spinel CoFe₂O₄ in Fd3̄m
functional: r2SCAN+U
maximum on-site magnetic moment: 4.00 Bohr magnetons
μ0M: 1.08 T
energy gain of the FM state over the most stable alternative spin configuration: -93.1 meV per magnetic atom
experiment: saturation magnetisation = 0.534 T (spinel, 298 K)

orthorhombic ScCoIn₂ intermetallic in Cmcm, nonmagnetic calculation
functional: r2SCAN
mean atomic volume: 19 Å³ per atom

tetragonal KNaEuTaO₅ in P4/nmm
functional: r2SCAN
ρ_calc: 5.95 g/cm3
ΔE vs. competing phases: -23 meV atom⁻¹
cohesive energy of the solid: 5.74 eV/atom

trigonal In₂TeO₆ in P321
functional: r2SCAN+rVV10
ρ_calc: 6.82 g/cm3
ΔE vs. competing phases: -91 meV atom⁻¹
cohesive energy of the solid: 4.42 eV/atom

tetragonal Rb₂FeF₆ (rubidium iron fluoride) in I4/mmm
functional: PBE
heat of formation: -2.4 eV/atom

cubic Cr₃Co₂AsN in Fd3̄m
functional: LDA
remark: the magnetic order is undecided
magnetic moment: 0.0 μB/atom

KVO2(OH) in Pm
functional: r2SCAN+rVV10
maximum on-site magnetic moment: 0.84 Bohr magnetons
μ0M: 0.00 T
magnitude of the spin polarization at the Fermi level: 0.0 %
energy gain of the FM state over the most stable alternative spin configuration: -14 meV per magnetic atom

L12 FePd₃
functional: r2SCAN
ρ_calc: 10.83 g/cm3
cohesive energy of the solid: 4.40 eV/atom
DOS at EF: 0.457 per eV per atom

Al3PSe3 in Pm
functional: r2SCAN
magnetic moment: 0.0 μB/atom

cubic RbFePtF₆ (rubidium iron platinum fluoride) in F4̄3m
functional: r2SCAN+U
magnetic moment: 0.3 μB/atom

orthorhombic AsCl₃ in Pnma
functional: r2SCAN+D4
crystal lattice energy: 53.8 kJ mol⁻¹

trigonal Ti₈O (titanium oxide) in P3̄m1
functional: PBE
magnetic moment: 0.0 μB/atom

orthorhombic NaLaHf₂O₆ (sodium lanthanum hafnium oxide) in Imm2
functional: r2SCAN+rVV10
heat of formation: -3.6 eV/atom

anti-Ruddlesden-Popper Ba4Sb2O in I4/mmm
functional: HSE06
heat of formation: -1.7 eV/atom

orthorhombic FeOCl·2H₂O in Pmmn
functional: r2SCAN+U+rVV10
mean atomic volume: 10 Å³ per atom

cubic Cs₂HfCl₆ (cesium hafnium chloride) in Fm3̄m
functional: PBE
magnetic moment: 0.0 μB/atom

orthorhombic Fe₂O₃ (iron oxide) in Cmc2₁
functional: PBE
mean atomic volume: 16 Å³ per atom
experiment: Fe2O3 (R-3c): volume = 10.06 Å³/atom (diffraction)

LiCaIr in F-43m
functional: r2SCAN
ρ_calc: 6.13 g/cm3
ΔE vs. competing phases: 453 meV atom⁻¹
cohesive energy of the solid: 3.49 eV/atom

monoclinic KPdVF₇ (potassium palladium vanadium fluoride) in C2/c
functional: r2SCAN+U
mean atomic volume: 17 Å³ per atom

monoclinic Sr₂CoSbO₆ in C2/m
functional: PBE
computed min. direct gap: 0.22 eV

monoclinic Ba₂(NH₂)₂S in C2/m
functional: r2SCAN
heat of formation: -1.0 eV/atom

ScVC2 in R-3m
functional: r2SCAN
ρ_calc: 4.77 g/cm3
cohesive energy of the solid: 6.55 eV/atom
DOS at EF: 0.18 per eV per atom

orthorhombic Cr₂VO₆ (chromium vanadium oxide) in Pna2₁
functional: r2SCAN+U
computed min. direct gap: 0.12 eV

Ba2GdTaO6 in Fm-3m
functional: r2SCAN
mean atomic volume: 15 Å³ per atom

tetragonal Rb₂AgPtBr₆ (rubidium silver platinum bromide) in I4/mmm
functional: HSEsol
heat of formation: -1.0 eV/atom

cubic EuPtSb (europium platinum antimonide) in F4̄3m
functional: r2SCAN
magnetic moment: 0.0 μB/atom

w-BN in P63mc
functional: TASK
TASK-calculated energy separation between the lowest direct gap and the fundamental gap: 3.46 eV

Co2NiSi6 in P-3m1
functional: PBE
mean atomic volume: 13 Å³ per atom

hexagonal VO₂ (vanadium oxide) in P6₃/m
functional: r2SCAN+U
maximum on-site magnetic moment: 0.76 Bohr magnetons
μ0M: 0.19 T
energy gain of the FM state over the most stable alternative spin configuration: 13 meV per magnetic atom

monoclinic AgSi₂AsS₆ in C2/c
functional: HSE06
computed min. direct gap: 1.68 eV

tetragonal BaHgIn₃ intermetallic in I4mm
functional: r2SCAN
ρ_calc: 7.69 g/cm3
ΔE vs. competing phases: -8 meV atom⁻¹
cohesive energy of the solid: 2.45 eV/atom
DOS at EF: 0.38 per eV per atom

MgBe4CN2 in R-3m
functional: r2SCAN
ρ_calc: 2.86 g/cm3
ΔE vs. competing phases: 13 meV atom⁻¹
cohesive energy of the solid: 5.12 eV/atom